Simulation summary

With HSEsol, we obtain for KYCd2Te4 in C2/m, no. 12 a calculated E_g of 2.31 eV. Calculations on YbCo6Ge6 in P6/mmm with DFT (r2SCAN) yield a calculated E_g of 0.00 eV. Calculations on Fe(OH)Br in C2/m, no. 12 with r2SCAN+rVV10 yield a calculated E_g of 1.13 eV. With hybrid DFT (HSE06), we obtain for HgAuSI in Pbcm, no. 57 a calculated E_g of 2.48 eV. With DD-r2SCANH with spin-orbit coupling, we obtain for Cs3SbS4 in Pnma a calculated E_g of 4.59 eV. Calculations on LiSrSb in Pnma, no. 62 with hybrid DFT (HSE06) yield a calculated E_g of 1.18 eV. Calculations on Si3O5F2 in Ama2, no. 40 with hybrid DFT (HSE06) yield a calculated E_g of 7.75 eV. Calculations on Ca2ThMn4Si4 in I4/mmm, no. 139 with DFT (r2SCAN) yield a calculated E_g of 0.00 eV. Calculations on lithium aluminum selenide in Pna21, no. 33 with DFT (r2SCAN) yield a calculated E_g of 3.81 eV. In experiments on it, the band gap is 3.6 eV (powder, optical band gap). With hybrid DFT (HSE06), we obtain for LaTiO2N in Imma a calculated E_g of 2.06 eV. With hybrid DFT (HSE06), we obtain for BaCu3V2O8(OH)2 in C2/m, no. 12 a calculated E_g of 3.47 eV. Calculations on Tl2TeO6 in P-31m with hybrid DFT (HSE06) yield a calculated E_g of 0.00 eV.